First-principles data

Hf2PbSiO8 in I-4m2; DFT-PBEsol; volume: 12.2 Å³/atom
Sr2TiSnO6 in P4/mmm; DFT-PBE; volume: 13.1 Å³/atom
Ga4Al2P5N in C2; PET-OMAD-S+D3(BJ) (machine-learned potential); volume: 17.8 Å³/atom
In2SeS in Cm; r²SCAN+rVV10; volume: 28.0 Å³/atom
MnS2 in Fd-3m; DFT-PBEsol; volume: 17.1 Å³/atom; vs measured: MnS2 (Pa-3): volume = 18.76 Å³/atom (diffraction)
Al4AsP3 in P-43m; DFT-PBE; volume: 21.5 Å³/atom
Ca4CdO5 in Immm; MACE-MPA-0 (machine-learned potential); volume: 14.0 Å³/atom
InGaAl4P4As2 in C2; GFN1-xTB (tight binding); volume: 22.4 Å³/atom
AlGa3N4 in P3m1; GFN1-xTB (tight binding); volume: 12.8 Å³/atom
KFeSe2 in C2/c; DFT-PBE (remark: not the ground state); volume: 27.7 Å³/atom
In3AsSb2 in I-4m2; PET-OMat-S (machine-learned potential); volume: 34.2 Å³/atom
Si3GeC4 in P-43m; GFN1-xTB (tight binding); volume: 11.5 Å³/atom
GaAlO3 in R3c; RPBE+D3; volume: 9.5 Å³/atom
CoAgAl in P3m1; MACE-MPA-0 (machine-learned potential); volume: 14.3 Å³/atom
NiBiP in Pca21; PET-OMat-S (machine-learned potential); volume: 18.5 Å³/atom
Ga3FeO6 in R3; DFT-PBEsol; volume: 9.8 Å³/atom
MnCo3 in Pm-3m; PET-OMat-S (machine-learned potential); volume: 10.3 Å³/atom
MgCdTe2 in R3m; DFT-PBE; volume: 35.3 Å³/atom
Co4Cu7Si in P-43m; DFT-PBE; volume: 13.8 Å³/atom
HfTiSi2 in Pmc2_1; DFT-PBE; volume: 16.1 Å³/atom
SnTe in R-3m; rev-vdW-DF2; volume: 33.6 Å³/atom; vs measured: SnTe (Fm-3m): volume = 31.45 Å³/atom (diffraction)
FeGeSi in Ima2; DFT-PBEsol; volume: 13.0 Å³/atom
Y2ScInN4 in Pmmm; SevenNet-0 (machine-learned potential); volume: 13.7 Å³/atom
CuAl7 in Cmmm; EAM (force field); volume: 15.3 Å³/atom
Hf2SSe2Te in Pm; r²SCAN+rVV10; volume: 26.4 Å³/atom
beta-Ga2Se3; PET-OMat-S (machine-learned potential); volume: 26.2 Å³/atom; vs measured: volume = 24.56 Å³/atom (diffraction)
löllingite-type RuAs2; DFT-PBE; volume: 17.2 Å³/atom; vs measured: volume = 16.61 Å³/atom (diffraction)
CoPAs2Cl2 in C2; rev-vdW-DF2; volume: 21.5 Å³/atom
HfTa2Si6 in C222; PET-OMAD-S (machine-learned potential); volume: 14.8 Å³/atom
Pb3SnO4 in Pm; DFT (LDA); volume: 17.8 Å³/atom
YPbPS in P4/mmm; PET-OMAD-S (machine-learned potential); volume: 23.6 Å³/atom
Hg2ZnS2Se in P3m1; Stillinger-Weber (force field); volume: 24.2 Å³/atom